TiSnSSe3 (Pm), sheet, 2 layers by LDA (remark: doubtful) => work function 5.98 eV
AlGaPAs (I2₁2₁2₁) by PBE => energy of mixing from Al2PAs and Ga2PAs in the P-4m2 structure 3.304 meV/atom
L10 NiPt(101) slab, d_slab = 17.4 Å by PBE => mean distance to the nearest neighbour 2.627 Å, distance between the film's outermost nuclei 15.21 Å, shortest distance between two atoms 2.612 Å
NbSi5C6 (P3m1) by PBE => lattice constant a 3.134 Å, lattice constant c 15.74 Å
Sn₃SiGe₄ (P4̄3m) by LDA => transverse speed of sound in a polycrystal 2.740 km/s, elastic Debye temperature 307.2 K
Mg₄ZnO₅ (C2/m), point defect V_O× (next to 4 Mg and 2 Zn), pure-element reservoirs, 30-atom supercell by PBEsol => formation energy 5.58 eV
Al₄N₃P (P3m1), point defect Ge_P, 1 of 4 replaced by PBE+D3 (remark: doubtful: it includes the strain energy of another functional's geometry) => substitution energy 1.42 eV
diiridium phosphide (Fm3̄m), point defect Te_P, 1 of 8 replaced by optB88-vdW => density of states within about 0.4 eV of the Fermi level 0.298 states/eV per atom
zinc-blende SiSn(110) slab, H-capped slab of thickness 10.6 Å by PBEsol => electron affinity 3.51 eV
RbKAl2F8 (Cmmm), neutral F vacancy (site 3 of 3), 24-atom cell, from the pure elements by PBEsol => formation energy 6.72 eV
PtSnS (P2₁3) by PBE => volume 20.0 Å³/atom
SnGeSi₂O₈ (P1) by PBE (remark: doubtful) => hole mass (harmonic mean over directions) 2.042 m_e
Ta₂NbSi₆(001) slab (C222), d_slab = 6.6 Å by PBEsol => density of states within about 0.2 eV of the Fermi level 0.838 states/eV per atom
zinc selenide (I4̄m2), point defect Oᵢ×, 32-atom simulation cell, +1.2% equibiaxial strain parallel to (001) by HSE06@PBE => theoretical widest gap near the Fermi level 2.296 eV, theoretical gap between filled and empty levels 2.296 eV [experimental value: undoped ZnSe (F-43m): band gap = 2.58 eV (298 K, direct)]
LiC (Immm), Ga substituting for C, 1 in 16 by PBEsol => theoretical widest gap near the Fermi level 0.958 eV, theoretical gap between filled and empty levels 0.620 eV
ScInN₂ (P3m1), point defect C_N (next to 3 In and 1 Sc), 1 of 18 replaced by PBE => net spin moment of the cell 1 μB, largest spin moment on one atom 0.424 μB
YTiGe (P4/nmm) by LDA => density of states within about 0.2 eV of the Fermi level 1.053 states/eV per atom
SrAg₄Sb₂ (R3̄m), point defect Bi_Sb, 1 of 8 replaced by LDA (remark: doubtful: it includes the strain energy of another functional's geometry) => substitution energy 0.37 eV
Ga₅AlP₄As₂ (P3m1), point defect V_P× (site 3 of 4), supercell size: 36 atoms by PBEsol => mean outward shift of the defect site's first shell of neighbours -0.210 Å, largest shift of a host atom 0.343 Å
Ti₃Ag(111) slab (Pm3̄m), d_slab = 11.7 Å by PBE => work function 4.21 eV
K2MoO4 (C2/m) by HSE06@PBE => theoretical band gap 6.14 eV
ditantalum silicide (I4/mcm), point defect Ge_Si, 1 of 8 replaced by PBE => density of states within about 0.4 eV of the Fermi level 0.578 states/eV per atom
GeCSi6 (Pm) by optB88-vdW => density of states within about 0.4 eV of the Fermi level 0.064 states/eV per atom, energy of mixing from GeSi3 and CSi3 in the P2/m structure 14.77 meV/atom
GaAlO3 (R3c), (11-20) surface, 7.4 Å film by HSE06@PBE => theoretical band gap 3.80 eV [experimental value: GaAlO3 (alloy, R-3c): band gap = 6.45 eV (film, XPS energy-loss onset)]